Crystal; Symmetry; System; Method; Cell volume per atom [Å³ per atom]; experiment
palladosilicide (Pd2Si); -; -; DFT (PBE); 14.4; volume 13.94 Å³/atom (diffraction)
K2PdCl4; P4/mmm; -; DFT (PBE); 31.0; volume 28.77 Å³/atom (diffraction)
RbCuS; P63/mmc; -; r²SCAN+rVV10; 22.8; -
TiNbAlB6; P-6m2; NM calculation; r2SCAN meta-GGA; 8.7; -
Ti2TaC2; Fddd; -; r2SCAN meta-GGA; 12.3; -
Hf6PtAs2; P-62m; -; r2SCAN meta-GGA; 19.4; -
RhSbO4; I4_1md; -; r²SCANh; 11.0; -
CsTiBr3; P6_3/mmc; -; r²SCAN+rVV10; 31.3; volume 32.27 Å³/atom (diffraction)
Ba3N2; R-3c; -; r2SCAN meta-GGA; 26.5; -
Sr2InTaO6; Fm-3m; -; DFT (PBE); 14.0; volume 13.84 Å³/atom (diffraction)
MgCuAu8; P4/m; -; r2SCAN meta-GGA; 16.9; -
Hf2ZrN4; R-3m; -; DFT (PBE); 12.2; -
Y2MnS4; Cmc21; -; DFT (PBE); 21.5; -
YAg3; I4/mmm; -; r2SCAN meta-GGA; 20.1; -
SbTeI; P3m1; -; r2SCAN meta-GGA; 38.3; SbTeI (C2/m): volume 34.63 Å³/atom (diffraction)
SnGeTe2; Cm; -; r²SCAN+rVV10; 29.5; -
CsAlS2; Fddd; -; DFT (PBE); 32.6; -
U3B2N3; Cmmm; -; r2SCAN meta-GGA; 12.8; -
Sr2PO3F3; Cc; -; r2SCAN meta-GGA; 14.1; -
Ni4CdSi; P4/mmm; -; r2SCAN meta-GGA; 14.0; -
Y3Rh; Pnma; -; DFT (PBE); 27.2; -
CsBaBiPoO6; F-43m; -; HSE06 hybrid DFT; 16.5; -
LaPtCu; P-62m; -; r2SCAN meta-GGA; 20.9; -
La3Pd4Zn4; Immm; -; r2SCAN meta-GGA; 20.5; -
TcOF2; I4/mcm; -; r²SCAN+rVV10; 13.8; -
Li6Ni13Si6O32; C2/m; -; r2SCAN meta-GGA; 8.9; -
LaAsS; P4/nmm; -; r2SCAN meta-GGA; 23.8; -
Y2NF2; P-3m1; -; r²SCAN+rVV10; 13.8; -
Li7Si2NO10; Cm; -; r2SCAN meta-GGA; 9.3; -
Pb3HgS4; Amm2; -; DFT (PBEsol); 25.6; -
OsGe2; P4/mmm; -; r2SCAN meta-GGA; 16.4; -
TaO2Cl2; P2/c; -; r²SCAN+rVV10; 18.5; -